With r2SCAN+D4, we obtain for C6H4O4S2 (P1) a theoretical least direct gap of 2.75 eV.
Calculations on Mn1 Mo1 N3 Na1 (Cc) with HSE06 yield a theoretical least direct gap of 2.29 eV.
Calculations on Ba2 Fe3 O6 Te1 (I4/mmm) with r2SCAN yield a theoretical least direct gap of 1.78 eV.
Calculations on Be1 La1 O4 Y1 (P2_1/c) with HSE06 yield a theoretical least direct gap of 5.40 eV.
With optB88-vdW, we obtain for alpha-GeTe (R3m) a theoretical least direct gap of 0.83 eV.
With HSE06, we obtain for Ge2SbAsTe5 (P3m1) a theoretical least direct gap of 0.55 eV.
Calculations on Ag1 Cu3 S2 (P2_1) with HSE06 yield a theoretical least direct gap of 0.97 eV.
With PBE, we obtain for ThOF2 (P21/c) a theoretical least direct gap of 5.24 eV.
Calculations on Mn1 O4 Rb1 V1 (P6_3) with PBE yield a theoretical least direct gap of 1.63 eV.
Calculations on (C3H3N3)2(I2) (P-1) with HSE06 yield a theoretical least direct gap of 2.53 eV.
Calculations on Mn1 Na1 O2 (Pmmn) with r2SCAN+U+rVV10 yield a theoretical least direct gap of 2.06 eV.
Calculations on Bi1 F1 O2 Pb1 (P4/nmm) with HSE06 yield a theoretical least direct gap of 3.35 eV.
With r2SCAN+U, we obtain for Fe2 Li2 Ni1 O5 (C2/m) a theoretical least direct gap of 2.38 eV.
Calculations on I4 Mg1 Pd1 (Cm) with r2SCAN+rVV10 yield a theoretical least direct gap of 0.82 eV.
Experimentally, GaPO4 (P3121) has a band gap of 7.1 eV. Calculations on GaPO4 (C2221) with HSE06 yield a theoretical least direct gap of 6.62 eV.
Calculations on F3 I1 (Pnma) with r2SCAN+D4 yield a theoretical least direct gap of 2.66 eV.